Calculations on hexagonal GdPdAl with DFT-r2SCAN yield a volume of 20.2 Å³ per atom. Calculations on Dy2CuGe2O8 (Cm) with DFT-r2SCAN yield a volume of 11.8 Å³ per atom. Calculations on Bi4Si5CO18 (Pm) with DFT-HSE06 yield a volume of 13.5 Å³ per atom. Calculations on CdSnSb2 (I-42d) with HSE06+D3 yield a volume of 33.1 Å³ per atom. Calculations on Sm3Au3Bi4 (I-43d) with HSE06+D3 yield a volume of 24.8 Å³ per atom. With DFT-HSE06, we obtain for Ti3GeO8 (C222) a volume of 11.1 Å³ per atom. With DFT-r2SCAN, we obtain for CaIrGa (Pnma) a volume of 19.2 Å³ per atom. Calculations on Lu2OsIn (P4/mmm) with r2SCAN+rVV10 yield a volume of 21.2 Å³ per atom. Calculations on Cu3VSe4 (P-43m) with r2SCAN+rVV10 yield a volume of 21.2 Å³ per atom. Calculations on La7YNb24O72 (Cm) with DFT-r2SCAN yield a volume of 14.0 Å³ per atom. With r2SCAN+rVV10, we obtain for Rb3GaSe3 (C2/m) a volume of 34.6 Å³ per atom. Calculations on Rb2PbO3 (Cmc2_1) with HSE06+D3 yield a volume of 19.5 Å³ per atom. In the lab, it shows a volume of 20.34 Å³/atom (diffraction).